Computed values

We ran r2SCAN on wurtzite-type Al₀.₈₃Sc₀.₁₇N with lanthanum substituted on 4.17% of the cation sites (fully relaxed, one Al₃₈Sc₈La₂N₄₈ SQS, uniform switching through the layered hexagonal (P6_3/mmc) structure) (remark: the same calculation in r2SCAN+rVV10 missed its lab check; real films switch at far lower fields) and found that its theoretical intrinsic coercivity from the steepest slope of the polarization-reversal path, forward is 25.4 MV/cm and its intrinsic coercive field from the maximum slope of the switching path, backward is 25.7 MV/cm. When an ordered monolayer of the phosphonic acid C6H6F9O3P (R-PO(OH)2 → RPO3H* + H*, R = 1H,1H,2H,2H-perfluorohexyl, H* on a surface anion) on bare m-HfO₂(1̄11) surface (coverage 3.44 molecules nm⁻², 3 per surface cell) is calculated with BEEF-vdW on rev-vdW-DF2 geometries (remark: this kind of calculation missed its lab check; such changes were mostly too negative), the Φ_coated − Φ_uncoated (step in E_vac at zero band bending) is 0.18 eV. We ran LAK on r2SCAN geometries on an O atom (bonded to 2 Ga and 2 Zn at 1.86 to 2.49 Å) in amorphous gallium-zinc oxide (2:1 Ga:Zn) (undefected host, quenched structure no. 2) (remark: such values missed their lab check; a learned potential made the glass) and found that its NQCC C_Q for ¹⁷O is 5.25 MHz. We ran r2SCAN+rVV10 on 3-atom W cluster supported on α-cristobalite SiO₂(101) with a single-silanol density of 4.9 nm⁻² (minimum-energy surface-parallel geometry) (remark: may include a change of the surface itself; the flat form isn't level) and found that its minimum W–W distance within the cluster is 2.25 Å, its shortest bond length to surface O is 2.37 Å, its Σq_Bader over the cluster atoms is 0.23 e, its μ_spin(cluster), Hirshfeld is 0.1 Bohr magnetons and its cluster/support interaction energy with the isolated cluster kept at its adsorbed geometry (positive for attraction) is 1.71 eV. We ran harmonic transition-state theory on r2SCAN+rVV10//rev-vdW-DF2 on the decomposition of surface-bound SiH₂Cl₂ to surface-bound SiH₂Cl and chlorine adatom on Mo(110) (remark: the same calculation in rev-vdW-DF2 missed its lab check on barriers; it probably has a faster way to split) and found that its log10(k1/s⁻¹), forward step, T = 200 °C is 12.6, its log10(k1/s⁻¹), forward step, T = 300 °C is 12.6, its log10(k1/s⁻¹), forward step, T = 400 °C is 12.6, its log10 of the reverse rate constant in s⁻¹ at 300 °C, per site at unit coverages is 3.2 and its log10 of the reactive uptake coefficient per gas-surface collision at T = 300 °C is 0.0. When Si-O cleavage in Si(OH)₃-OPO(OH)₂ (cluster model of PSG, water as reactant and solvent) (3 additional explicit water molecules, pure water, associative mechanism) is calculated with LC-ωPBE-D3(BJ)/SMD//B3LYP-D4 (remark: this method missed its lab check), the Gibbs energy change ΔG for forming the prereaction complex from the separated reactants at 25 °C is -19.1 kJ/mol, the G(first intermediate, adduct) − G(separated reactants) at 25 °C is 14.6 kJ/mol, the Gibbs free energy of the second transition state (H transfer) relative to the separated reactants at 25 °C is 25.3 kJ/mol, the free energy of intermediate 2 (an adduct) with respect to the isolated reactants at 25 °C is 15.9 kJ/mol, the ΔG(separated reactants → Si-O cleavage TS3) at 25 °C is 19.2 kJ/mol and the Gibbs free energy of the product complex relative to the separated reactants at 25 °C is -15.9 kJ/mol. When an ordered monolayer of the amine C6H7N (R-NH2 → RNH2*, R = phenyl) on unmodified TiN (100) surface is calculated with optB88-vdW on rev-vdW-DF2 geometries (remark: this kind of calculation missed its lab check), the most stable coverage by energy per molecule (among 3.2, 3.74 and 4.48) is 3.20 molecules/nm². When a Bi dopant on an Al site in sapphire (aluminum(III) oxide) (defect charge q = 0, n_def = 1 × 10^20 cm^-3, orientation-averaged) is calculated with PBEsol (partly with r2SCAN force constants) + T-matrix and Boltzmann transport (remark: the same calculation in r2SCAN missed its lab check; may not be converged in the phonon mesh), the relative decrease in lattice thermal conductivity κL at 300 K is 37 % and the 1/κ_defective − 1/κ_pristine at 300 K is 16 m K/kW. When a Zn atom (bonded to 4 O; 1.99 Å from the defect) at an O vacancy (charge +2; the missing O was bonded to 2 In and 1 Zn; nearest metals Zn at 2.0 Å, In at 2.1 Å, In at 2.3 Å, Zn at 2.7 Å and Zn at 3.1 Å) in a-InGaZnO₄ is calculated with HSE06 on r2SCAN geometries (remark: such values missed their lab check; a learned potential made the glass), the ⁶⁷Zn quadrupole coupling C_Q (eQV_zz/h) is 25.6 MHz. When the reaction In(NMe2)* + F* + HNMe2(g) → In(NMe2)2* + HF(g) at a top In atom (originally bonded to 3 O and 3 F) on fluorinated (111) surface of cubic bixbyite In₂O₃, 3.4 F atoms/nm² (A = 1.78 nm² per surface cell) is calculated with ωB97M-V//r2SCAN+rVV10 (remark: not checked against measurements; a state may be metastable), the reaction energy of the ligand's uptake is 1.12 eV. We ran PBE0-D3(BJ) on the gas-phase reaction TeMe(SiH3) → TeMe + SiH3 (remark: spin-orbit coupling is treated only roughly) and found that its bond dissociation enthalpy at 298 K is 252.4 kJ/mol and its ΔS_rxn at 298 K and 1 bar is 142 J/(mol K). We ran r2SCAN on wurtzite GaN with Y on 16.7% of the cation sites (stress-free, one quasi-random Ga40Y8N48 cell) (remark: not checked against measurements) and found that its static k value perpendicular to the c-axis at fixed strain is 10.71 and its clamped static relative permittivity along the c axis is 12.65. When one Fe atom on free-standing monolayer 1T-HfS2 with one S vacancy in the upper face is calculated with RPBE on r2SCAN+rVV10 geometries (remark: not checked against measurements; assumes that the spin changes freely), the top-to-bottom penetration barrier (Eb) from the as-landed adsorbed state is 1.63 eV and the bottom-to-top penetration barrier (Eb) from the as-landed adsorbed state is 1.94 eV. When slip by 1/3[-1-123] on (11-22) in BeO (space group P63mc) (between atomic planes 0.86 Å apart) is calculated with r2SCAN (remark: not checked against measurements), the unstable stacking fault energy γ_usf with relaxation only normal to the slip plane is 3324 mJ/m², the fractional slip displacement at the energy maximum, relaxed only along the plane normal is 0.71 and the maximum restoring stress, relaxation along the plane normal only is 43.74 GPa. When single Y atom on free-standing monolayer 1H-MoS₂ with a V_MoS6 vacancy complex (one Mo and its six S neighbours missing) (adatom binding site, substrate supercell of 74 atoms) is calculated with HSE06+rVV10 on r2SCAN+rVV10 geometries, the highest occupied level relative to vacuum on the atom side is -6.08 eV and the E_LUMO − E_vac (atom side) is -5.09 eV. When one impact of a neutral 25 eV He atom on p(2×2) asymmetric-dimer model of clean Si(100) (incident along the normal, on a line that passes 1.79 Å from Si at the top and 0.84 Å from Si 1.4 Å below the top, slab at 0 K) is calculated with RPBE on r2SCAN geometries (remark: not checked against measurements; a longer run might end differently; one trajectory, not a mean), the lasting energy change (of the relaxed slab holding the He and whatever left it, at rest, over the untouched slab and the free projectile) is 2.50 eV. When a Fe dopant on a Si site in zinc-blende SiGe (ordered alloy, total magnetic moment 5 μB for q = -1 and 4 μB for q = -2) is calculated with r2SCAN (remark: one charge would lose its carrier to a band; such values missed their lab check), the ΔE_rel at q = -1, initial geometry q = -2 is 0.05 eV, the Huang–Rhys factor in charge state -1, starting from the geometry of charge state -2 is 2.1, the effective vibrational quantum ħΩ at charge -1 along the generalized coordinate Q between charge states -1 and -2 is 23 meV, the ΔE_rel at q = -2, initial geometry q = -1 is 0.05 eV, the Huang–Rhys factor in charge state -2, starting from the geometry of charge state -1 is 2.1 and the effective vibrational quantum ħΩ at charge -2 along the generalized coordinate Q between charge states -1 and -2 is 23 meV. We ran transition-state theory on rev-vdW-DF2//r2SCAN+rVV10 on the reaction Hf(NEtMe)4 → C12H31HfN4* + H* (by C-H scission; Hf(NEtMe)4 = tetrakis(ethylmethylamido)hafnium) at a full inhibitor layer of trimethoxy(propyl)silane (bound by Si(nPr)(OMe)3 → SiC6H15O3* + ½ H2; 1.9 per nm²) on bare Ru(0001) (1.57 nm² cell, gas at 10 Pa) (remark: not checked against measurements; an unconfirmed saddle; the inhibitors move aside, over an unknown barrier; with estimated vibrations) and found that its Arrhenius activation energy of the surface reaction starting from the adsorbed state at 250 °C is 1.05 eV, its log10 k_fwd (k_fwd in s⁻¹, adsorbed reactant) at 250 °C is -0.4, its decadic logarithm of the reverse reaction rate constant, k in s⁻¹, at 250 °C is 6.2 and its log10 of the reactive sticking probability at 250 °C is -14.6. We ran r2SCAN with HSE06 band edges on a Li dopant on a Ca site in alpha-calcium difluoride (optimal growth conditions for doping, Li at -5.26 eV and Ca at -10.54 eV on a chemical-potential scale where the pure elements are 0) (remark: the defect may not keep this charge in a larger cell; not checked against measurements) and found that its formation energy in the +2 charge state with the Fermi level at the valence band maximum is 2.51 eV. We ran B2GP-PLYP-D3(BJ)//ωB97X-D3(BJ) on O atom loss from gaseous IrO₂Cl₂ to form IrOCl₂ (remark: not checked against measurements; spin-contaminated) and found that its dissociation energy at 0 K is 3.07 eV. When the β-Si₃N₄(101̄0) surface bearing 4.5 NH₂ and 4.5 NH per nm², with adsorbed H₂O (molecularly adsorbed at 0.76 per nm²) is calculated with ωB97M-V//r2SCAN+rVV10 (remark: not checked against measurements), the adsorption energy, defined as E(adsorbate/surface) − E(surface) − E(free adsorbate) is -0.54 eV. When SiN* dissociation to N* and Si* on δ-Ni₂Si(100) with Ni termination (indexed with b < a < c) is calculated with rev-vdW-DF2 (remark: this method missed its lab check), the Ea from the adsorbed reactant is 0.95 eV. When Br on As's site in zinc-blende GaAs (space group F-43m) is calculated with r2SCAN, the unpaired-electron count n_unp at a net charge of +2 is 0.0, the unpaired-electron count n_unp at a net charge of +1 is 1, the unpaired-electron count n_unp at a net charge of 0 is 0.0 and the local magnetic moment on the Br atom in charge state +1, within its PAW sphere is 0.05 Bohr magnetons. We ran r2SCAN on orthorhombic hafnium disilicide(010) surface (space group No. 63) (C49 structure, axes c < a < b, 21.9 Å slab, with a stepped cut in a cell of 3.64 × 7.31 Å, on one of the slab's two faces, for the Si atom 2.31 Å below the outermost atom) and found that its Bader charge is -1.19 e and its nearest-neighbour Si-Si distance is 2.311 Å. We ran PBE0-D3(BJ)/SMD//B3LYP-D4 on Si–Si bond oxidation by H₂O₂ in water (SiH(GeH₃)(SiH₃)-SiH₃ cluster model of SiGe) (microsolvated by 3 additional H2O, c(etchant) = 1 mol/L, oxidation in multiple steps) (remark: this method missed its lab check) and found that its Gibbs energy change ΔG for forming the prereaction complex from the separated reactants at 25 °C is 27.1 kJ/mol, its ΔG_TS1 vs. isolated reactants (Si–O bond making plus 2 H transfers, T = 25 °C) is 100.6 kJ/mol, its intermediate Gibbs free energy w.r.t. reactants at infinite separation (unbroken bond, 25 °C) is 99.5 kJ/mol, its Gibbs free energy change from the separate reactants to transition state 2 (Si–O bond formation, Si–Si and O–O bond rupture, H transfer) at 25 °C is 119.9 kJ/mol and its Gibbs free energy of the product complex relative to the separated reactants at 25 °C is -426.0 kJ/mol. When SrPb (space group Cmcm) (axes c < a < b) is calculated with PBEsol, the cell parameter a is 5.031 Å, the b is 12.192 Å and the cell length c is 4.615 Å. Measurements on it find a = 5.018, b = 12.23, c = 4.648 Å (on the paper's own axes). When the gas-phase ion-pair formation e⁻ + SiMeBr2 → SiMeBr⁺ + Br⁻ + e⁻ is calculated with ωB97M-V//ωB97X-D3(BJ) (remark: not checked against measurements), the 0 K thermochemical limit for the reaction is 7.72 eV. When interstitial Mo in beta-Ga2O3 (space group C2/m) (in the growth that favours it most, with chemical potentials relative to the elements of -0.08 eV for Mo) is calculated with r2SCAN with HSE06 band edges (remark: a lower state may be missing; not checked against measurements), the formation energy in the +2 charge state with the Fermi level at the valence band maximum is -1.21 eV. We ran PBE0-D3(BJ)//ωB97X-D3(BJ) on electron-impact ion-pair formation from gas-phase ZrCl₃(OCH₂CF₃) giving rearranged ZrCl₂(OCH₂CF₃)⁺ and Cl⁻ (remark: not checked against measurements) and found that its 0 K thermochemical limit for the reaction is 8.28 eV. We ran scalar-relativistic r2SCAN on a single gas-phase pair of neutral K and Bi atoms (most stable electronic state found) and found that its E(next) − E(lowest) for the electron configurations found at R = 0.45 Å is 1 eV, its E(next) − E(lowest) for the electron configurations found at R = 0.6 Å is 0.02 eV, its E(next) − E(lowest) for the electron configurations found at R = 0.8 Å is 0.76 eV, its E(next) − E(lowest) for the electron configurations found at R = 0.9 Å is 0.22 eV, its E(next) − E(lowest) for the electron configurations found at R = 1 Å is 0.87 eV and its E(next) − E(lowest) for the electron configurations found at R = 2 Å is 0.91 eV. We ran PBE0-D3(BJ)/SMD//B3LYP-D4 on the aq. reaction yielding SiH₃(NH₂) + Si(NH₂)₃(OS(O)₂(OH)) from Si(NH₂)₃(NHSiH₃) + H₂SO₄ (1 M undissociated species in pure water, implicit solvent only) (remark: checked against only a few measurements) and found that its free-energy change ΔG from reactants to products at 25 °C is -118.1 kJ/mol. When a Zn atom (bonded to 4 O; 2.41 Å from the defect) at an O vacancy holding one H (charge -1; as H on metal; the missing O was bonded to 2 In and 2 Zn; nearest metals Zn at 2.0 Å, In at 2.1 Å, In at 2.3 Å, Zn at 2.4 Å and Ga at 2.7 Å) in amorphous In-Ga-Zn oxide (In:Ga:Zn = 2:1:2) is calculated with HSE06 on r2SCAN geometries (remark: such values missed their lab check; a learned potential made the glass; it may ionize in a larger cell; metals trap two of the electrons, and in HSE06 such forms are almost never as stable as charge +1), the ⁶⁷Zn quadrupole coupling C_Q (eQV_zz/h) is 21.2 MHz.